DFT results

- wurtz-stannite Ag2CdGeS4: Boltzmann equation in the hybrid HSE06 wave-like tunneling fraction of κL at 300 K from the Boltzmann transport equation with HSE06 10.48 %, max/min LTC anisotropy at 300 K (DFT-HSE06 + BTE) 1.35, lattice thermal conductivity along the least conductive direction at 300 K (BTE, HSE06) 0.95 W/mK, HSE06-BTE average phonon linewidth normalized by frequency at 300 K 4.38 %, average lattice thermal conductivity at 300 K (HSE06) 1.1 W/mK
- Cr3MnAl2 [P4mm]: r2SCAN meta-GGA density 5.37 g/cm³, crystal binding energy relative to isolated atoms 3.63 eV/atom, total DOS at the Fermi energy 0.44 per eV per atom
- Zr6ON2 [P-31m]: r2SCAN meta-GGA volume 16.0 Å³ per atom
- ε-Cu15Si4: r2SCAN, from the optical spectrum intraband plasma energy ħω_p 4.22 eV
- AlB2-type niobium diboride [P6/mmm]: isotropic Eliashberg theory in r2SCAN superconducting transition temperature from isotropic Eliashberg theory 12.4 K [measured: superconducting temperature 5.2 K (conflicting reports)]
- Sr2AlSi3 [Imm2]: anisotropic Eliashberg theory in r2SCAN anisotropic Eliashberg Tc (r2SCAN, with any spin-orbit correction) 1.5 K
- sodium neodymium double tungstate [I-4]: r2SCAN meta-GGA (remark: 4f levels left out) theoretical band-gap energy 4.49 eV
- CuHg2GaS4 [I-4], temperature: 300, mass of: Hg, mass: 65.4: Boltzmann equation in the hybrid HSE06, with Hg's mass set to 65.4 ⟨κl⟩ (300 K, BTE, HSE06, one element assigned a different mass) 2.89 W/mK, lattice thermal conductivity along the most conductive direction at 300 K from the Boltzmann transport equation (HSE06, atomic mass of one element changed) 2.92 W/mK, smallest principal value of the HSE06 BTE lattice thermal conductivity tensor at 300 K with the mass of one element artificially altered 2.83 W/mK, lattice thermal conductivity anisotropy ratio κ_max/κ_min at 300 K (BTE, HSE06, one element's mass changed) 1.03, mean lattice thermal conductivity κl at 300 K from HSE06 Boltzmann transport, with all elements monoisotopic and one assigned a different mass 2.89 W/mK, average phonon linewidth-to-frequency ratio at 300 K from the HSE06 Boltzmann transport equation with the mass of one element altered 4.17 %
- InAsSe3 [Cmc21]: r2SCAN+rVV10 volume 24.7 Å³ per atom
- Hf2NbAl [P4/mmm], spin-orbit: if heavy: the bands' velocities (r2SCAN, with PBEsol's spin-orbit correction) Drude plasma energy at the r2SCAN level, with any correction for the spin-orbit interaction 4.48 eV
- lithium chlorosulfate [C2/m]: r2SCANh total magnetic moment per atom 0.00 Bohr magnetons per atom
- TiV3N4 [Pm-3m]: r2SCAN, from the Fermi surface average plasma frequency ωp 2.42 eV
- 1T-platinum ditelluride: r2SCAN, from the Fermi surface average plasma frequency (r2SCAN) 4.43 eV [measured: plasma energy 3.43 eV (in the basal plane, at 10 K, from infrared reflectivity, on a single crystal)]
- ZnBeSi2N4 [I-4]: r2SCAN meta-GGA total magnetic moment per atom 0.00 Bohr magnetons per atom
- BaSb2O(BO3)2 [Pnma]: HSE06 hybrid DFT theoretical min. direct gap 4.39 eV, theoretical SOC-corrected band gap 4.21 eV
- L21 ScNi2Al: r2SCAN meta-GGA E_form -0.62 eV/atom
- Nb4FeSi [P4/mcc]: r2SCAN meta-GGA E_form -0.26 eV/atom
- SbAs3Te6 [P21/m]: r2SCAN+rVV10 E_form -0.01 eV/atom
- Tl3PrS3 [R-3]: HSE06 hybrid DFT E_form -1.05 eV/atom
- MgHg4S5 [I-4m2]: HSE06 hybrid DFT volume 25.3 Å³ per atom
- A15 Mo3Ir: r2SCAN, harmonic lowest zone-centre optical mode frequency calculated with r2SCAN (negative if imaginary) 88 cm-1, highest zone-centre mode frequency from r²SCAN, neglecting LO–TO splitting 262 cm-1, DFT (r2SCAN) frequency of the lowest-lying period-doubling lattice mode (imaginary taken as negative) -47 cm-1, largest imaginary phonon frequency (r2SCAN, given as negative, 0 if none) -47 cm-1, highest phonon frequency calculated with r2SCAN 272 cm-1
- InGa2N3 [Cmc21]: r2SCAN with independent particles and G0W0's gap, at 589 nm birefringence Δn at 589 nm for a photon energy below the direct gap 0.019, refractive index at 589 nm (for photon energies below the direct gap) 2.49
- Sr2(CN2)Cl2 [C2/m]: r2SCAN meta-GGA shear modulus G 19 GPa, Young's modulus of elasticity 50 GPa
- Ba2Bi [I4/mmm]: r2SCAN+rVV10 plasma energy along the a direction 2.25 eV, b-axis plasma energy ħω_p 2.25 eV, c-axis plasma frequency 0.52 eV, largest principal value of the plasma frequency tensor 2.25 eV